compound	symmetry	system	theory	result	observed
Sc3GaAlN5	R3m	-	MGGAC	calculated smallest direct gap 3.191 eV	-
CsCl-type BaTe	-	at 1.5 GPa	r2SCANh	calculated smallest direct gap 1.898 eV	-
tetragonal BaO2	-	[001] axis strained uniaxially by +1.5%	revPBE0	calculated smallest direct gap 4.730 eV	-
LiIn2BiI6	R3	-	hybrid DFT (HSE06)	calculated smallest direct gap 2.331 eV	-
SrHfO3	R-3	+1% equibiaxial strain in (0001)	DFT-LDA	calculated smallest direct gap 4.437 eV	SrHfO3 (Pnma): band gap = 6.1 eV (film, spectroscopic ellipsometry)
ordered Sn0.125Si0.875	I-42m	-	PBE0	calculated smallest direct gap 1.801 eV	-
In5As4Sb	I-4m2	+0.8% uniaxial strain along [001]	HISS+SOC	calculated smallest direct gap 0.381 eV; energy relative to the unstrained cell 0.351 meV/atom; uniaxial stress, positive in tension 0.501 GPa	-
K2Li2PtO4	C2/m	[001] axis strained uniaxially by +1%	DSH	calculated smallest direct gap 5.056 eV	-
Mg4Se3O	P-43m	-	hybrid DFT (HSE06)	calculated smallest direct gap 2.210 eV	-
AuYO2	P6_3/mmc	-	hybrid DFT (HSE06)	calculated smallest direct gap 1.731 eV	-
InP	-	-	r2SCAN0	calculated smallest direct gap 2.266 eV	band gap = 1.35 eV (300 K)
Lu2InBiO6	R3	-	hybrid DFT (HSE06)	calculated smallest direct gap 3.692 eV; hole mass (harmonic mean over directions) 2.539 m_e	-